With SOGGA, we obtain for orthorhombic In3AlP2N2 (Pmm2, no. 25) a volume of 18.3 Å³/atom. Calculations on tetragonal In5Ga2Sb7 (I-4m2, no. 119) with DFT (PBEsol) yield a volume of 32.8 Å³/atom. With HSE06 hybrid DFT, we obtain for rutile niobium dioxide (at a pressure of 2.5 GPa) a volume of 11.5 Å³/atom. Experimentally, NbO2 (I41/a) at ambient pressure has a volume of 11.68 Å³/atom (diffraction). With DFT (PBEsol), we obtain for AlGa2NAs2 (Imm2) a volume of 18.0 Å³/atom. With HSE06 hybrid DFT, we obtain for tetragonal ScAgCr2O8 (I-4m2, no. 119) (at a pressure of 2.5 GPa) a volume of 12.2 Å³/atom. With DFT (PBEsol), we obtain for monoclinic Sc3AlGeO8 (Cm, no. 8) a volume of 11.2 Å³/atom. With r2SCAN+rVV10, we obtain for Pb2S3 (R-3m) a volume of 24.4 Å³/atom. Calculations on monoclinic Li2CuVS3Se (Cm, no. 8) with DFT (PBEsol) yield a volume of 23.5 Å³/atom. Calculations on rhombohedral tetraarsenic triselenide (R-3m, no. 166) with HSE06+D3(BJ) yield a volume of 21.1 Å³/atom. Calculations on rhombohedral In2Al3AsBi4 (R3m, no. 160) with PET-OMAD-S (machine-learned potential) yield a volume of 32.3 Å³/atom. With r2SCAN+SOC, we obtain for TaMoN2 (Pmm2) a volume of 10.4 Å³/atom. Calculations on triclinic AlInGa2S4Se2 (P1, no. 1) with r2SCAN+D3(BJ) yield a volume of 23.5 Å³/atom. With r2SCAN meta-GGA, we obtain for InAl4N5 (I-4m2) a volume of 11.3 Å³/atom. Calculations on CdHgS2 (R3m) (at 4.5 GPa) with Stillinger-Weber (force field) yield a volume of 23.5 Å³/atom. Calculations on trigonal silver aluminium sulfide (P3m1, no. 156) with PET-OMat-S (machine-learned potential) yield a volume of 18.7 Å³/atom. Measurements on AgAlS2 (P3m1) find a volume of 18.14 Å³/atom (diffraction). With PET-OMat-S (machine-learned potential), we obtain for trigonal RbKZn2As2 (P-3m1, no. 164) a volume of 28.5 Å³/atom. Calculations on orthorhombic cadmium zirconate (Pnma, no. 62) with r2SCAN meta-GGA yield a volume of 12.6 Å³/atom. With SevenNet-0 (machine-learned potential), we obtain for rhombohedral LaBiRuAlO6 (R3, no. 146) (at a pressure of 12 GPa) a volume of 11.2 Å³/atom. Calculations on tetragonal NbNi (P4/mmm, no. 123) with SOGGA11 yield a volume of 14.6 Å³/atom. Calculations on wurtzite magnesium selenide ((10-10) in-plane biaxial strain of -1.5%) with BLYP yield a volume of 27.8 Å³/atom. With GFN1-xTB (tight binding), we obtain for anatase TiO2 (I41/amd) a volume of 10.2 Å³/atom. Experimentally, TiO2 (I41/amd) has a volume of 11.36 Å³/atom (diffraction). With DFT (PBEsol), we obtain for monoclinic Mg3ZnSeTe3 (Cm, no. 8) a volume of 30.1 Å³/atom. Calculations on BeGeN2 (I-42d) with r2SCAN meta-GGA yield a volume of 9.2 Å³/atom. With r2SCAN meta-GGA, we obtain for beta-tellurium trioxide a volume of 11.5 Å³/atom. Experimentally, it has a volume of 11.35 Å³/atom (diffraction).